Computed values

Calculations on NaUO4 (space group #166) with WC yield a density of states within about 0.2 eV of the Fermi level of 0.385 states/eV per atom. Calculations on CdI2-type nickel(IV) oxide with PET-OMAD-S+D3(BJ) (machine-learned potential) yield a volume of 9.8 Å³ per atom. With PET-OMat-S (machine-learned potential), we obtain for Pd2In (space group C2/m) (remark: without LO-TO splitting) a highest zone-center phonon of 184 cm⁻¹. Calculations on CoFe2Se4 (space group C2/m) with HSE06 (remark: doubtful) yield a volume of 18.3 Å³ per atom. With PBEsol, we obtain for CsAs4N3O6 (space group P6/mmm) (+1.8% shear strain between [1-100] and [11-20]) a computed band gap of 2.67 eV. Calculations on CeIrCoSi2 (space group #22) with MACE-MPA-0 (machine-learned potential) yield a volume of 16.2 Å³ per atom. Calculations on As6WO12 (space group #148) with PET-OMat-S (machine-learned potential) (remark: without LO-TO splitting) yield a highest zone-center phonon of 834 cm⁻¹. With optB88-vdW, we obtain for PbNiC2O6 (space group R-3m) (remark: doubtful) an electron effective mass of 1.72 electron masses. Calculations on CoAgSb6 (space group #148) with HISS+SOC yield a computed band gap of 0.00 eV. With SOGGA, we obtain for plutonium monosulphide (PuS) (space group #194) (started as wurtzite) a formation energy of -1.55 eV per atom. Measurements on PuS (Fm-3m) find a formation enthalpy of -105 kcal/mol (298 K). With r²SCAN+rVV10, we obtain for CoZr4N5 (space group #87) (remark: not the ground state) a density of states within about 0.2 eV of the Fermi level of 0.224 states/eV per atom, a spin polarisation near the Fermi level of 0.60 % and a largest spin moment on one atom of 2.126 μB. Calculations on C5H4F2OS2 (space group #15) with r²SCAN+rVV10 yield an electron effective mass of 2.06 electron masses. Calculations on chalcopyrite cadmium silicon diphosphide (-1.6% uniaxial strain along [110]) with GW (G₀W₀@r²SCAN) yield a computed smallest direct gap of 2.094 eV. Experimentally, unstrained CdSiP2 (chalcopyrite, I-42d) has a smallest direct gap of 2.75 eV (300 K, electroreflectance). Calculations on ordered Ba0.5Sr0.5MgSi (space group #99) with SCAN yield a computed band gap of 0.00 eV. With r²SCAN+D3(BJ), we obtain for Ta2Te3 (space group C2/m) a volume of 26.3 Å³ per atom. Experimentally, it has a volume of 25.83 Å³/atom (diffraction). With PBEsol, we obtain for Hf2VWC4 (space group C2/m) a volume of 10.8 Å³ per atom.